Simulation summary

| compound | space group | case | method | remark | result | measured |
|---|---|---|---|---|---|---|
| TbPO4 | I41/amd | - | B3LYP | 4f levels left out | calculated direct band gap 8.11 eV | - |
| K2Sn2S5 | C2/c | - | B3LYP | - | heat of formation -0.84 eV/atom | - |
| Al | Fm-3m, No. 225 | - | BEEF-vdW | - | cell volume per atom 16.3 Å^3/atom | volume 16.60 Å³/atom (diffraction) |
| Ba2SmInSe5 | Cmc21 | - | r2SCAN+D3 | - | cell volume per atom 30.1 Å^3/atom | volume 29.67 Å³/atom (153 K, diffraction) |
| Cr5Si3 | I4/mcm | - | rev-vdW-DF2 | - | cell volume per atom 11.6 Å^3/atom | volume 12.18 Å³/atom (diffraction) |
| Nb2SnC MAX phase | P63/mmc, No. 194 | - | r2SCANh | - | heat of formation -0.52 eV/atom | - |
| alpha-ZrCr2 | - | - | PBEsol | - | cell volume per atom 14.6 Å^3/atom | volume 15.65 Å³/atom (diffraction) |
| Ba5(BO3)3F | Pnma | - | PBEsol | - | heat of formation -2.97 eV/atom | - |
| Bi7O5F11 | C2 | on the r2SCAN structure | DD-r2SCANH with spin-orbit coupling | - | calculated direct band gap 5.83 eV | band gap 4.05 eV (UV-vis diffuse reflectance) |
| γ-CuBr | F-43m, No. 216 | - | optB86b-vdW | - | a-axis lattice constant 5.664 Å | a = 5.691 Å (zincblende) |
| L12 ZrRh3 | - | - | RPBE | - | longitudinal sound speed 5.68 km/s; shear wave velocity 3.18 km/s; characteristic Debye temperature Θ 418 K | Debye temperature 436 K (calorimetric) |
| skutterudite CoSb3 | - | - | MS2 | - | bulk modulus B0 93 GPa | bulk modulus 84 GPa (skutterudite) |